Simulation summary

When hexagonal Hg2K in P6/mmm is calculated with r2SCAN, the atomic volume is 31.0 Å³ per atom. As measured, Hg2K (Imma) has a volume of 30.55 Å³/atom (diffraction).